formula; symmetry; system; method; remark; result; experiment
CsInZrF6; C2, monoclinic; -; HSE06 hybrid DFT; -; calculated minimum direct band gap 5.038 eV; -
MgHgZn2Se4; I-42m, tetragonal; -; PET-OMat-S+D3(BJ) (machine-learned potential); without LO-TO splitting; maximum zone-center phonon frequency (no LO-TO splitting) 314 cm-1; -
YScIn2N4; R-3m, rhombohedral; -; DFT (PBEsol); -; elastic Debye temperature θ_D 530.3 K; -
LaCuOS; P4/nmm; at 5 GPa; HSE06 hybrid DFT; -; calculated bandgap 2.81 eV; LaCuOS (ZrCuSiAs type, P4/nmm) at ambient pressure: band gap 3.1 eV (direct)
Al4C2SSe; I-4, tetragonal; -; DFT-LDA; -; electron band mass 0.31 m_0; -
FePt2Zn; P4/mmm, tetragonal; -; r2SCAN meta-GGA; -; atomic volume 14.0 Å3/atom; -
MgScZr; P3m1, trigonal; -; PET-MAD-S 1.6 (machine-learned potential); -; lowest optical phonon frequency at Γ (imaginary shown as negative) 98.79 cm-1; -
ScRhCuAu; Pmmm, orthorhombic; with the lattice vectors of ScRhPtAu; r²SCAN+SOC; -; "D(E) averaged from about 0.2 eV below to about 0.2 eV above E_F 0.188 states/eV per atom; average electron speed at the Fermi level 5.578 10⁵ m/s"; -
MgCdHgZnTe4; Pm, monoclinic; -; DFT (PBEsol); -; "harmonic mean of the directional hole effective masses 0.156 m_0; Hill shear modulus 15.08 GPa; VRH Young's modulus 40.37 GPa; highest Gamma-point phonon wavenumber of the calculated cell 248.2 cm-1; formation energy referenced to the Pmm2 phases of MgCd2ZnTe4 and MgHg2ZnTe4 0.418 meV/atom; Poisson's ratio (Voigt–Reuss–Hill average) 0.339"; -
rocksalt aluminium nitride; -; under biaxial strain of +1% in the (001) plane; vdW-DF3-opt1; -; atomic volume 8.4 Å3/atom; unstrained AlN (P63mc): volume 10.43 Å³/atom (diffraction)
CdZn5S3Te3; P3m1; on the lattice of MgZn5S3Te3; HSE06 hybrid DFT; -; calculated bandgap 0.64 eV; -
LaYCN2O2; P3m1, trigonal; 20 GPa; r2SCAN meta-GGA; -; lowest optical phonon frequency at Γ (imaginary shown as negative) 94.55 cm-1; -
Ga2Al4N3As3; Pmm2, orthorhombic; -; DFT (PBEsol); -; atomic volume 15.6 Å3/atom; -
Al3GaTe4; Pm-3m; -; r2SCAN meta-GGA; -; atomic volume 24.9 Å3/atom; -
Cd2SiO4 (cadmium orthosilicate); I4/mmm, tetragonal; -; vdW-DF3-opt2; without LO-TO splitting; maximum zone-center phonon frequency (no LO-TO splitting) 791 cm-1; -
ZrFeRhGa; F-43m; at 9 GPa; HSE06 hybrid DFT; -; calculated bandgap 0.87 eV; -
A15 V3Ge; Pm-3n; -2.4% uniaxial strain along [110]; DFT (PBEsol); -; "D(E) averaged from about 0.2 eV below to about 0.2 eV above E_F 1.421 states/eV per atom; strain energy 1.644 meV/atom; longitudinal stress in uniaxial tension (+) or compression (−) -3.145 GPa"; -
Sc3IrGaAl2Ge2; Amm2; -; MN15-L; -; D(E) averaged from about 0.2 eV below to about 0.2 eV above E_F 0.252 states/eV per atom; -
Zn3Cd2In2S8; F222, orthorhombic; under biaxial strain of -1.2% in the (001) plane; PET-OMat-S+D3(BJ) (machine-learned potential); -; "strain energy 1.394 meV/atom; average in-plane stress (σ_xx + σ_yy)/2 (tensile > 0) -0.823 GPa"; -
Ga2SSeTe; Cm, monoclinic; -; mTASK; -; harmonic mean of the directional hole effective masses 0.673 m_0; -
Ag2HgSiSe3Te; Cm, monoclinic; under biaxial strain of +1.5% in the (001) plane; HSE06 hybrid DFT; -; calculated bandgap 0.73 eV; -
ZrTiVS6; P3m1; -; rVV10; without LO-TO splitting; maximum zone-center phonon frequency (no LO-TO splitting) 365 cm-1; -
Sc3RuGa2Al3; P-62m, hexagonal; -; r2SCAN meta-GGA; -; electrical resistivity at 300 K 25.5 μΩ-cm; -
Ti3Pt2PdCu2Al; Amm2, orthorhombic; -; HSE06 hybrid DFT; -; atomic volume 14.6 Å3/atom; -